{"formula": "cubic SnNb3", "case": "ε_biax = -3% in the (110) plane, all other strains zero", "xc": "hybrid DFT (HSE06)", "E_strain [meV/atom]": 32.47, "avg. in-plane stress (+ = tension) [GPa]": -12.72}
{"formula": "zircon VLuO4", "case": "(001) plane strained biaxially by +1.5%", "xc": "hybrid DFT (HSE06)", "theoretical Eg (direct) [eV]": 4.588, "E_strain [meV/atom]": 4.280, "avg. in-plane stress (+ = tension) [GPa]": 3.571, "experimental value": "VLuO4 (I41/amd): optical gap 3.76 eV (at an unstated temperature, by optical absorption, on a single crystal)"}
{"formula": "tetragonal NiRuTi2P2", "sg": "I-42d", "xc": "DFT (r2SCAN)", "harmonic average of the effective mass of holes over crystal directions [m0]": 0.631}
{"formula": "monoclinic MoTa2Te6", "sg": "C2/m", "xc": "rev-vdW-DF2", "enthalpy of formation [eV/atom]": -0.30}
{"formula": "trigonal VMo2WSe8", "sg": "P3m1", "xc": "r2SCAN+D3(BJ)", "enthalpy of formation [eV/atom]": -0.74}
{"formula": "Sr2ScRuO6", "sg": "P-1", "xc": "WC", "net spin moment [μ_B/atom]": 0.27}
{"formula": "SrPdCl6", "sg": "R-3m", "xc": "M05-2X", "remark": "doubtful: the run may have ended in a false, metastable or unconverged electronic or spin state", "theoretical Eg (direct) [eV]": 4.293}
{"formula": "orthorhombic PtTaSi", "sg": "Pnma", "xc": "WC", "theoretical energy band gap [eV]": 0.00}